Calculated properties

Crystal & Symmetry & System & lab value & Functional & Result \\
\hline
HfAl$_{2}$BaO$_{6}$ & R32, rhombohedral & - & - & SevenNet-0+D3(BJ) (machine-learned potential) & lowest optical phonon at the zone centre (negative if imaginary) -239.5 cm⁻¹ \\
InAg & P$\bar{6}$m2, hexagonal & -1% axial strain in the [11$\bar{2}$0] direction & - & DFT-LDA & density of states within about 0.2 eV of the Fermi level 0.268 states/eV per atom; mean Fermi velocity 11.56 10⁵ m/s; energy relative to the unstrained cell 0.349 meV/atom; uniaxial stress, positive in tension -0.364 GPa \\
Mo$_{5}$ZrN$_{6}$ & C2/m, monoclinic & - & - & PET-OMAD-S (machine-learned potential) & shear modulus (Hill average) 185.0 GPa; Young's modulus (Hill average) 465.7 GPa; Poisson's ratio (Hill average) 0.259; longitudinal speed of sound in a polycrystal 7.974 km/s; transverse speed of sound in a polycrystal 4.548 km/s; elastic Debye temperature 695.4 K \\
SnCuNi$_{2}$ & P3m1, trigonal & - & SnCuNi2 (Fm-3m): volume = 13.05 Å³/atom (diffraction) & PET-OMat-S (machine-learned potential) & volume 13 Å³/atom \\
Al$_{4}$CuCo & P4/mmm, tetragonal & under an applied pressure of 2.5 GPa & - & PET-OMat-S (machine-learned potential) & volume 15 Å³/atom \\
As$_{2}$OTe$_{2}$ & P4/nmm, tetragonal & under an applied pressure of 2 GPa & - & PBE+D3(BJ) & change in volume -3.107 % \\
NiPtCoFe & Pm, monoclinic & -2.25% axial strain in the [100] direction & - & DFT (PBEsol) & density of states within about 0.4 eV of the Fermi level 1.077 states/eV per atom; spin polarisation near the Fermi level -39.90 %; largest spin moment on one atom 2.772 μB \\
CoFe & R-3m & - & CoFe (Pm-3m): ordered moment = 2.9 μB (for Fe) & r2SCAN+rVV10 & density of states within about 0.4 eV of the Fermi level 0.745 states/eV per atom; spin polarisation near the Fermi level -66.65 %; largest spin moment on one atom 2.917 μB \\